Calculated properties

Compound  Space group  System  measured  Functional  Theoretical VBM–CBM gap [eV]
beta-SnS  Cmcm  -  SnS (Pnma): band gap = 1.01 eV (powder, diffuse reflectance spectroscopy)  mBJ  0.65
GaAlN2  Pmn21  -1.5% biaxial strain in the (100) plane  -  PBE0@PBE  5.15
hexagonal GaN  -  -  band gap = 3.34 eV  GW (G₀W₀@PBE)  2.83
ScAsSe2Te  -  sheet  -  WC  1.19
Na2CdPbO4  I-4m2  at 3 GPa  -  HSE06@PBE  1.55
Ga2Al3AsSb4  Imm2  -  -  rSCAN  0.68
SnSi  F-43m  -  -  GW (G₀W₀@PBE)  0.91
La2NiZnSb4  P-4m2  -0.8% biaxial strain in the (110) plane  -  GGA-PBE  0.00
ScGe2SbS5  P3m1  -  -  PBE+D2  0.77
NaLiNb2O6  R3  -  -  HSE06@PBE  5.07
rutile MgF2  P42/mnm  -  band gap = 12.2 eV  GGA-PBEsol  6.63
Pb8SSe3Te4  C2/m  -  -  GGA-PBEsol  0.40
Al2PAs  P3m1  -  -  RPBE  1.80
KSnI2Br  Amm2  at 3 GPa  -  HSEsol  0.00
YAlO3  Imma  -2% isotropic strain within the (001) plane  -  GLLB-SC  7.60
pyrite-type TiO2  -  -  TiO2 (phase not stated): band gap = 3.03 eV (300 K)  GW (G₀W₀@PBE)  2.59
GeCr2SiSe6  R3  -  -  r²SCAN+rVV10  1.23
La2GaAlO6  P4/mmm  -  -  GW (G₀W₀@PBE)  4.72
BiSbS2I2  Pmn21  +0.5% uniaxial deformation along [100]  -  GW (G₀W₀@PBE)  2.19
PbSiC2  P3m1  -  -  WC  0.59
WMo3Se2Te6  P-6m2  -  -  PBE0@PBE  1.45
ZrTiN2  P4/mmm  +0.5% isotropic strain within the (110) plane  -  SCAN  0.00
WTiC2  Pmm2  -  -  GGA-PBEsol  0.00
Li2NiAlO4  C2/m  +1.5% isotropic strain within the (001) plane  -  GGA-PBE  0.00